According to GGA-PBEsol, the (111) surface of W3Ni [Pm-3m] (8.9 Å film) has a γ_surf of 3.13 J m-2.

According to r2SCAN meta-GGA, a neutral native indium interstitial in In₂PAs [P4̄m2, no. 115] (32-site supercell) has a computed HOMO-LUMO energy gap ΔE_HL of 0.000 eV.

At the PET-OMat-S (machine-learned potential) level, Li9Ge4 [P63/mmc] shows a mean atomic volume of 15.7 Å³ per atom. Experimentally, Li9Ge4 (Cmcm) has a volume of 16.61 Å³/atom (diffraction).

According to PBE+D3(BJ), W₂MoPtTe₈ [Pm, no. 6] has a mean atomic volume of 24.3 Å³ per atom.

According to r2SCAN meta-GGA, HfTa3Nb2N6 [Cm] (remark: doubtful: it includes the strain energy of another functional's geometry) has a formation enthalpy of -1.23 eV/atom.

According to PW91, a lead substitutional on gallium in GaSb-I (1 out of 16) (remark: doubtful: it includes the strain energy of another functional's geometry) has an energy of substitution of 0.91 eV.

According to r2SCAN meta-GGA, a neutral chlorine vacancy defect in rock salt LiCl [Fm3̄m, no. 225] (32-atom supercell, Li-rich conditions) (remark: doubtful: it includes the strain energy of another functional's geometry) has a formation energy E_f of 0.87 eV.

According to MS2, Pb₂ZrTiO₆ [Pmm2, no. 25] (remark: doubtful: it includes the strain energy of another functional's geometry) has a formation enthalpy of -2.54 eV/atom.

At the rev-vdW-DF2 level, a bismuth substitutional on germanium in Ge₂As₂Te₅ [P3̄m1, no. 164] (1 out of 8) shows an energy of substitution of 0.31 eV.

At the GGA-PBEsol level, a (101)-oriented CsMn₂P₂ surface [I4/mmm, no. 139] (film thickness 10.9 Å) shows a γ_surf of 0.98 J m-2.

At the GGA-PBEsol level, Mo substituting for V in NbVO5 [Pnma] (1 in 4) (remark: doubtful) shows an energy of substitution of 1.57 eV.

At the PBE+U level, a (001)-oriented VF₂ surface [P4₂/mnm, no. 136] (film thickness 6.6 Å) shows a highest spin magnetic moment among all atomic sites of 2.670 μ_B.

At the vdW-DF-C09 level, alpha-SnO [P4/nmm, no. 129] (-0.75% biaxial strain in the (001) plane) shows a mean density of states in a window of roughly ±0.4 eV centred on E_F of 0.046 states/eV per atom.

According to PBE+D3(BJ), PtPdS₄ [P2/m, no. 10] has a mean interlayer spacing ⟨d⟩ of 4.541 Å.

According to PET-OMAD-S (machine-learned potential), the (001) surface of rock-salt ZrN [Fm-3m] (11.4 Å film) has a γ_surf of 1.45 J m-2.

According to DFT-LDA, the (11-20) surface of HgZnTe2 [R3m] (6.6 Å film) has a ⟨d_NN⟩ of 2.618 Å, an extent of the slab's atomic coordinates along the surface normal of 4.968 Å and a minimum distance between any two atoms of 2.559 Å.

At the GGA-PBEsol level, Mg2Cd2HgTeSe4 [C2] shows a computed energy band gap of 0.88 eV.

At the GGA-PBE level, a (110)-oriented NiCu₂ surface [C2/m, no. 12] (film thickness 4.9 Å) shows a γ_surf of 1.80 J m-2.

At the r2SCAN meta-GGA level, SrCa3Si8 [C222] shows a mean atomic volume of 21.2 Å³ per atom.

According to SevenNet-0 (machine-learned potential), TiCoNiSi₆ [I4mm, no. 107] has a lowest q = 0 optical phonon frequency ν_opt (minus sign if imaginary) of 99.35 1/cm.

According to GGA-PBEsol, Li₃AlGa₂O₆ [C2/m, no. 12] has a hole eff. mass (directional harmonic avg.) of 1.617 m₀, a G_VRH of 88.33 GPa, a VRH-averaged elastic modulus E of 218.5 GPa, a largest normal-mode wavenumber at the simulation cell's Brillouin-zone center of 603.2 1/cm, an enthalpy of mixing ΔH_mix from the R3̄m end members LiAlO₂ and LiGaO₂ of 7.138 meV/atom and a Poisson's ratio ν_H in the Hill approximation of 0.237.

At the DFT-LDA level, InAl₂P₂As [P3m1, no. 156] shows a computed largest eigenvalue gap in the neighborhood of the Fermi level of 1.258 eV and a computed HOMO-LUMO energy gap ΔE_HL of 1.258 eV.

At the r2SCAN meta-GGA level, a (110)-oriented Ru₃Ni surface [Cmc2₁, no. 36] (film thickness 4.5 Å) (remark: doubtful: it includes the strain energy of another functional's geometry) shows a γ_surf of 3.18 J m-2.

At the r2SCAN meta-GGA level, a bismuth substitutional on silicon in SrAlSi [P6̄m2, no. 187] (1 out of 8) shows an energy of substitution of 0.60 eV.